Computed values

When LiBeP in P4/nmm (-0.75% uniaxial strain along [001]) is calculated with PBEsol+D3(BJ), the m_e* is 0.32 m_e.
When CoPtBr₆ in R3̄ is calculated with r²SCAN, the harmonic average of the effective mass of holes over crystal directions is 1.850 m_e and the largest single-site spin moment (m_max) is 2.534 μ_B.
When Mn₄Pd₄BiSb₃ in P4̄3m is calculated with HSE, the V/N is 21 Å³ per atom.
When lithium tellurite in P321 is calculated with r2SCAN+D3(BJ), the V/N is 13 Å³ per atom. Measurements on Li2TeO3 (C2/m) find a volume of 27.53 Å³/atom (diffraction).
When In₃NPAs in Cm is calculated with PET-MAD-S 1.6 (machine-learned potential), the V/N is 23 Å³ per atom.
When CaMn₂As₂ in P3̄m1 is calculated with PET-OMat-S (machine-learned potential) (remark: not the ground state), the V/N is 19 Å³ per atom.
When ordered ZnAl₀.₅Ga₁.₅O₄ in R3̄m is calculated with r²SCAN, the static dielectric constant is 10.
We ran r²SCAN on La₃Y₃MgIn₂Al₃ in Imm2 and found that its calculated band-gap energy is 0.0 eV.
We ran GGA-PBEsol on Sc₂Fe₂Al in Immm and found that its calculated band-gap energy is 0.0 eV.
We ran AFQMC on fluorite-type barium bromide and found that its energy of cohesion is 4.135 eV/atom. Measurements on BaBr2 (Pnma) find a cohesive energy of 275.8 kcal/mol.
When BaAg₂SiSe₄ in I4̄2m (+1.5% biaxial strain in the (001) plane) is calculated with HISS, the lowest zone-center optical phonon frequency (negative if imaginary) is 21.68 cm^-1.
When LuSc₂In₂N₅ in Imm2 is calculated with GGA-PBEsol (remark: without LO-TO splitting), the top zone-centre optical mode is 594 cm^-1.
When BaCdOPo in P6₃mc (+0.75% biaxial strain in the (10-10) plane) is calculated with r²SCAN (remark: doubtful), the average high-frequency dielectric constant is 6.431 and the mean long-wavelength refractive index is 2.536.
When Fe₃Se in Cmcm is calculated with DFT-LDA, the net magnetization is 2.0 μB per atom.
When YInF₆ in Fm3̄m is calculated with HSE, the V/N is 19 Å³ per atom.
When Pb₂HfOS₃ in Immm (on the lattice of Ba2HfOS3) is calculated with HSE, the calculated band-gap energy is 1.6 eV.
We ran GAM on Cu2HgPbS4 in I-42m and found that its V/N is 24 Å³ per atom.
We ran HSE on Sr2MgAu in Amm2 and found that its calculated band-gap energy is 0.0 eV.
When potassium oxide in P4₂/mnm is calculated with GGA-PBEsol (remark: doubtful), the average high-frequency dielectric constant is 3.609 and the mean long-wavelength refractive index is 1.900.
We ran DSH+SOC on zinc telluride in R3m and found that its calculated band-gap energy is 2.3 eV. In the lab, ZnTe (F-43m) shows a band gap of 2.26 eV (bulk).
When AuAg₂Sn in P4/mmm is calculated with HSE, the formation energy is 0.0 eV/atom.
We ran r²SCAN on Lu₂BiAsO₈ in C2 and found that its V/N is 12 Å³ per atom.
We ran DFT-LDA on KAgAl2S4 in I-42m and found that its V/N is 22 Å³ per atom.
When L21 HfCo₂Ga (-3% uniaxial strain along [111]) is calculated with MACE-MPA-0 (machine-learned potential), the V/N is 13 Å³ per atom.
When AgB in I4/mmm is calculated with r²SCAN, the V/N is 14 Å³ per atom.
When NaCuF6 in R-3m (at 1.5 GPa) is calculated with mBEEF, the calculated E_g (direct) is 0.558 eV.
When BaVO2 in R-3m is calculated with r²SCAN (remark: not the ground state), the V/N is 14 Å³ per atom.
When ordered Mg₀.₂Zn₀.₈Se₀.₂S₀.₄Te₀.₄ in Cm is calculated with GGA-PBEsol, the formation energy is -0.7 eV/atom.
We ran GGA-PBEsol on Zr₂Mo₃Al in R3̄m and found that its ρ_0λ along c is 16.90 10⁻¹⁶ Ω m², its Poisson's ratio (Hill) is 0.335, its aggregate compressional wave velocity V_P is 5.798 km/s, its v_t (polycrystal) is 2.888 km/s and its Debye temperature Θ_D from the average sound velocity is 371.6 K.
When LaZnSi in P6₃/mmc is calculated with HISS (remark: without LO-TO splitting), the top zone-centre optical mode is 335 cm^-1.
We ran r²SCAN on nickel oxide in R3̄m (-3% uniaxial strain along [1-100]) and found that its V/N is 9 Å³ per atom. As measured, unstrained NiO (Fm-3m) has a volume of 9.12 Å³/atom (diffraction).
We ran HSE on AuCu3 in Pmmm and found that its electronic density of states near the Fermi level (within about 0.2 eV) is 0.232 states/eV per atom and its average Fermi velocity is 11.74 10⁵ m/s.